Computed values

Hg1 Se4 Si1 Zn1 in No. 82 was studied in HSE06 hybrid DFT, where its theoretical minimum direct band gap equals 2.207 eV. Within PBE+U, Ba2 Cr1 O6 Se1 in No. 225 is found to have a maximum local spin moment of 3.180 Bohr magnetons. As measured, HgI (I4/mmm) has a band gap of 2.37 eV (at 300 K, by optical absorption, on a single crystal). Within HSE03, moschelite (HgI) in I4/mmm is found to have a theoretical energy band gap of 2.07 eV. A 2D slab of S2 Ta1 Te2 W1 was studied in DFT (PBE) (remark: doubtful), where its vacuum work function equals 4.70 eV. TaNb2C3 in P-3m1 (+1.6% biaxial strain in the (0001) plane) was studied in MACE-MPA-0 (machine-learned potential), where its E_strained − E_unstrained equals 10.15 meV atom⁻¹ and its direction-averaged in-plane stress σ_ip (positive for tension) equals 8.773 GPa. Within DFT (PBEsol), cubic PTO in No. 221 is found to have a theoretical energy band gap of 1.57 eV. Co1 Ge1 Pt3 Si3 in No. 6 was studied in PET-OMat-S (machine-learned potential), where its frequency of the lowest Γ-point optical mode (negative values denote imaginary frequencies) equals 44.96 1/cm. As2 Ga2 In1 Sb1 in No. 156 was studied in r2SCAN meta-GGA (remark: doubtful: the k-mesh, or the interpolation on it, may be too coarse), where its G_VRH equals 28.46 GPa, its E_VRH equals 73.58 GPa, its elastic constant C11 equals 96.93 GPa, its elastic constant C12 equals 48.94 GPa, its ν (Hill average) equals 0.293 and its empirically estimated Vickers hardness equals 4.298 GPa. When TlS (I4/mcm) at ambient pressure is measured, the volume is 25.76 Å³/atom (diffraction). tetragonal TlS in I4/mcm (at 8 GPa) was studied in r2SCAN meta-GGA, where its cell volume per atom equals 22.4 Å^3/atom. Within r2SCAN meta-GGA, BaPbZr2O6 in Cm is found to have a cell volume per atom of 14.8 Å^3/atom. Al6 N1 P5 in No. 157 (+2.4% biaxial strain in the (0001) plane) was studied in DFT (PBEsol), where its E_strained − E_unstrained equals 13.38 meV atom⁻¹ and its direction-averaged in-plane stress σ_ip (positive for tension) equals 4.750 GPa. PbCdS2 in Cm (-2.25% uniaxial strain along [001], other dimensions held) was studied in PET-OMat-S (machine-learned potential), where its E_strained − E_unstrained equals 3.427 meV atom⁻¹ and its applied uniaxial stress (σ > 0 for tension) equals -2.096 GPa. Fe5Co4Ni in P4/mmm (+0.5% biaxial strain in the (001) plane) was studied in DFT (PBEsol), where its cell volume per atom equals 11.0 Å^3/atom. ordered W0.75Mo0.25Te2 in No. 6 was studied in PBE+D3(BJ), where its cell volume per atom equals 24.6 Å^3/atom. C5 Hf3 W2 in No. 119 was studied in r2SCAN meta-GGA, where its theoretical energy band gap equals 0.00 eV. Ca1 O2 Zn1 in No. 156 was studied in DFT (PBEsol), where its cell volume per atom equals 14.5 Å^3/atom. Experimentally, PbFe0.5Nb0.5O3 (alloy, rhombohedral perovskite, R3) has an ordered moment of 0.8 μB (polycrystal, for Fe, 77 K, neutron diffraction). Fe1 Nb1 O6 Pb2 in No. 25 (spins alternating (010) planes) was studied in LAK, where its maximum local spin moment equals 4.110 Bohr magnetons. Within PET-OMat-S (machine-learned potential), Co1 Fe2 Ni2 Pt5 in No. 99 (-0.5% biaxial strain in the (100) plane) is found to have an E_strained − E_unstrained of 0.759 meV atom⁻¹ and a direction-averaged in-plane stress σ_ip (positive for tension) of -1.808 GPa. ordered Zn0.2Hg0.8S in No. 119 was studied in r2SCAN meta-GGA, where its frequency of the lowest Γ-point optical mode (negative values denote imaginary frequencies) equals 13.70 1/cm. magnesium tin nitride (MgSnN2) in No. 156 (on the lattice of MgGeN2) was studied in DFT-LDA, where its elastic constant C33 equals 334.9 GPa, its elastic constant C44 equals 21.39 GPa, its ν (Hill average) equals 0.416, its v_L (polycrystal) equals 7.016 km/s, its isotropic aggregate V_S equals 2.654 km/s and its Debye temperature from elastic constants equals 392.6 K. boron nitride (BN) in No. 194 (+1% biaxial strain in the (0001) plane) was studied in GLLB-SC (remark: doubtful), where its hole conductivity effective mass (directional harmonic mean) equals 1.827 m0. Fe1 Ni6 Pt1 in No. 63 (+0.75% biaxial strain in the (010) plane) was studied in DFT (PBEsol), where its near-Fermi-level density of states (DOS, window half-width ≈ 0.4 eV) equals 1.175 states/eV per atom, its near-E_F spin polarization equals -52.87 %, its maximum local spin moment equals 2.866 Bohr magnetons, its E_strained − E_unstrained equals 1.697 meV atom⁻¹ and its direction-averaged in-plane stress σ_ip (positive for tension) equals 3.141 GPa. Within r2SCAN+D4, AgCu3O2 in R-3m (remark: doubtful: it includes the strain energy of another functional's geometry) is found to have a formation enthalpy of -0.44 eV/atom. Within DFT (PBEsol), magnesium hafnate (MgHfO3) in No. 12 is found to have a theoretical minimum direct band gap of 4.390 eV. Rh1 Ru3 in No. 221 (+3% biaxial strain in the (110) plane) was studied in PET-MAD-S 1.6 (machine-learned potential), where its cell volume per atom equals 14.2 Å^3/atom. FeCoB2 in Pmc21 (+2.4% uniaxial strain along [001]) was studied in MACE-MPA-0 (machine-learned potential), where its cell volume per atom equals 7.8 Å^3/atom. ordered AlAs0.75Sb0.25 in No. 160 (at 2 GPa) was studied in DFT (PBEsol), where its electron effective mass m* equals 0.32 m0. Pb2SnGe in P-4m2 was studied in DFT (PBEsol), where its Debye temperature from elastic constants equals 151.9 K. Within rev-vdW-DF2, ordered GeS0.25Se0.75 in No. 9 is found to have a hole conductivity effective mass (directional harmonic mean) of 0.646 m0 and an energy per atom referenced to the Pm atomic arrangement of -0.480 meV atom⁻¹. Within DFT (PBEsol), CoFe in P4/mmm (on the lattice of CoPt) is found to have an average nearest-neighbor distance of 2.629 Å and a mean bond length between the Fe site and its 12 nearest neighbours of 2.639 Å. Within PBE+D3, rocksalt indium monotelluride is found to have a near-Fermi-level density of states (DOS, window half-width ≈ 0.2 eV) of 0.482 states/eV per atom and an average band velocity magnitude at E_F of 9.642 10⁵ m/s. In experiments on Bi2Te3 (R-3m), the highest zone-centre phonon is 134 cm⁻¹ (single crystal, 298 K, A1g Raman mode, bulk, Raman spectroscopy). Bi2Te3 in R-3m was studied in DFT-LDA (remark: without LO-TO splitting), where its ω_max(Γ) equals 145 1/cm.